DFT results

compound & space group & case & experiment & method & result \\
\hline
thortveitite (Sc2Si2O7) & C2/m & Ir substituting for Si, 1 in 8 & - & r2SCAN & substitution energy E_sub 8.95 eV \\
AlN & F-43m & - & AlN (P63mc): shear modulus 127 GPa (ceramic, hot pressed, 1% porosity), Young's modulus 320 GPa (295 K, ultrasonic pulse-echo overlap), Poisson's ratio 0.26 & PET-OMat-S (machine-learned potential) & GH 125.4 GPa; Young's modulus (Voigt–Reuss–Hill average) 308.3 GPa; elastic stiffness c11 289.5 GPa; elastic stiffness c12 140.4 GPa; elastic stiffness c44 177.6 GPa; νH 0.230 \\
SrAu2Zn2 & Cmme & Ga_Zn (4-fold site), 1 in every 12 substituted & - & r2SCAN & N(E) within ~0.4 eV of EF 0.405 states/eV per atom \\
CoPd2(001) & C2/m & 11.9 Å slab & - & HSE03 & work function φ 4.58 eV \\